DFT results

| Formula | Space group | Case | measured | Theory | Remark | Result |
|---|---|---|---|---|---|---|
| Mg3Zn3Se5Te | P3m1 | - | - | B3PW91 | - | computed minimum direct band gap 2.051 eV |
| BaCu2S2 | P-3m1 | - | - | rSCAN | doubtful: it includes the strain energy of another functional's geometry | formation energy from the elements -1.02 eV per atom |
| Y2SiTe | I41/amd | - | - | MACE-MPA-0 (machine-learned potential) | without LO-TO splitting | maximum zone-center phonon frequency (no LO-TO splitting) 288 cm^-1 |
| Ca4TeSeF4 | Cmmm | (001)-plane biaxial strain: +3%, cell clamped out of plane | - | PET-OMAD-S (machine-learned potential) | - | E_strain 12.05 meV atom⁻¹; average of the two in-plane principal stresses (tension taken as positive) 3.263 GPa |
| SrMgMnPt2 | I-4m2 | - | - | LDA | not the ground state | density of states N(E) averaged over approximately E_F ± 0.2 eV 0.413 states/eV per atom; spin polarization ratio near the Fermi energy -31.77 %; largest on-site spin moment 3.731 μB |
| Al3NP2 | P6_3mc | - | - | rMGGAC | - | orientationally averaged effective hole mass (harmonic average) 0.490 m_0 |
| Sc2NiAs | Amm2 | biaxially strained by -2% in the (001) plane | - | LDA | - | density of states N(E) averaged over approximately E_F ± 0.2 eV 0.684 states/eV per atom; average v_F 2.594 10⁵ m/s |
| Au2AgNiIn2 | C2 | (010)-plane biaxial strain: +3%, cell clamped out of plane | - | PET-OMat-S (machine-learned potential) | - | lowest optical-branch frequency at the BZ center (negative for an imaginary mode) 30.10 cm^-1 |
| W6RuCo | Pm-3 | - | - | PET-OMat-S (machine-learned potential) | - | V/N 15.4 Å3/atom |
| CuAlSe2 | P42/m | +2.25% biaxial strain in the (001) plane | unstrained CuAlSe2 (I-42d): volume 21.54 Å³/atom (diffraction) | MACE-MPA-0 (machine-learned potential) | - | V/N 28.2 Å3/atom |
| SrYZn4 | Immm | - | - | LDA | doubtful: it includes the strain energy of another functional's geometry | formation energy from the elements -0.27 eV per atom |
| HfZrBi | I4/mmm | - | - | TM | - | V/N 23.1 Å3/atom |
| MnCuF6 | R-3 | - | - | r²SCAN | not the ground state | net spin moment 0.50 μB/atom |
| AuCu2Zn | P4/mmm | - | - | GGA-PBEsol | - | elastic stiffness c13 140.6 GPa; elastic stiffness c33 185.6 GPa; elastic stiffness c44 69.80 GPa; Poisson's ratio from the Hill-averaged bulk and shear moduli 0.367; longitudinal wave speed c_L in a polycrystal 4.220 km s⁻¹; transverse acoustic velocity v_T in polycrystalline form 1.932 km s⁻¹ |
| Fr2AsIBr4 | I4mm | - | - | HSE06 | without LO-TO splitting | maximum zone-center phonon frequency (no LO-TO splitting) 239 cm^-1 |
| CuS | P63mc | - | - | LDA | - | computed band gap 0.00 eV |